Relaxed structures from a DFT study of K on Zr's site in ZrSiO4 (I41/amd)

They can include metastable forms and reference structures, such as a clean host or a free molecule. Learned potentials proposed many of the starting structures, and made any amorphous part.

A periodic cell (KO64Si16Zr15, charge -3), relaxed in DD-RSH-CAM with forces of up to 0.14 eV/Å left:
96
Lattice="6.6226 -6.6226 5.988 6.6226 6.6226 5.988 -6.6226 -6.6226 5.988" pbc="T T T"
O -1.23 -1.662 2.699
O 1.23 -1.657 2.698
Si 0 -1.658 3.742
Zr 3.318 1.662 3.741
O 3.291 -2.866 4.143
O 3.289 -0.447 4.142
O 0.003 -2.887 4.787
O -0.002 -0.428 4.786
Si 3.217 -1.656 5.225
Zr 0.001 -4.962 5.25
O -4.506 -4.972 5.646
O 4.507 -4.97 5.647
O 4.505 1.657 5.647
O -2.099 -4.958 5.675
O 2.1 -4.959 5.675
O 2.099 1.645 5.675
O 1.951 -1.656 6.215
O 4.298 -1.654 6.371
Si -3.317 -4.963 6.736
Si 3.316 -4.963 6.736
K 6.623 -1.659 6.736
Si 3.316 1.65 6.737
Zr 6.622 4.967 6.718
Zr 0.001 -1.657 6.756
O 6.627 -3.985 7.102
O 0.001 -3.767 7.148
O 6.618 0.668 7.102
O 0 -6.171 7.176
O 6.62 -6.331 7.262
O 6.625 3.014 7.256
O -3.32 -6.179 7.798
O 3.32 -6.18 7.798
O -3.312 -3.772 7.824
O 3.309 -3.772 7.825
O 3.309 0.46 7.827
O 3.32 2.866 7.799
Zr -3.318 -8.279 8.224
Zr 3.319 -8.278 8.223
Si 6.623 -5.063 8.249
Si 0 -4.958 8.241
Zr 3.377 -1.658 8.218
Si 6.622 1.748 8.247
O -1.218 -8.281 8.594
O 1.218 -8.279 8.594
O -1.218 -1.657 8.662
O 1.218 -1.657 8.663
O 5.294 -1.658 8.905
O 7.95 -1.657 8.905
O 5.412 -4.987 9.331
O 7.833 -4.991 9.331
O -1.233 -4.92 9.276
O 1.232 -4.922 9.277
O 5.413 1.678 9.331
O 7.832 1.674 9.329
Si 0 -8.279 9.684
Zr 3.305 -4.96 9.728
Si 0 -1.657 9.73
Zr 3.304 1.647 9.732
Zr 9.94 1.648 9.733
Si 6.622 -1.657 9.778
O 3.328 -9.489 10.132
O 3.336 -7.07 10.13
O 3.264 -2.889 10.185
O 9.98 -2.889 10.185
O 3.266 -0.426 10.183
O 9.981 -0.425 10.184
O 0.001 -9.608 10.556
O -0.001 -6.952 10.556
O -0.001 -2.875 10.799
O 0 -0.439 10.798
O 6.622 -2.875 10.867
O 6.621 -0.438 10.866
Zr 0 -11.526 11.242
Si 3.406 -8.279 11.214
Zr -0.001 -5.034 11.241
Zr 6.622 -4.975 11.235
Si 3.301 -1.656 11.221
Si 9.943 -1.657 11.221
O 2.116 -4.969 11.635
O 4.522 -4.977 11.662
O 4.674 -8.286 12.201
O 2.109 -1.655 12.314
O 4.513 -1.656 12.286
O 8.731 -1.657 12.286
O 11.135 -1.657 12.314
O 2.327 -8.268 12.36
Si 3.306 -4.973 12.725
Zr 6.622 -1.656 12.724
O 6.622 -6.169 13.134
O 6.623 -3.766 13.163
O 3.316 -6.161 13.817
O 3.301 -3.756 13.786
Zr 3.245 -8.279 14.209
Si 6.622 -4.978 14.228
O 5.391 -5.014 15.265
O 7.854 -5.015 15.265
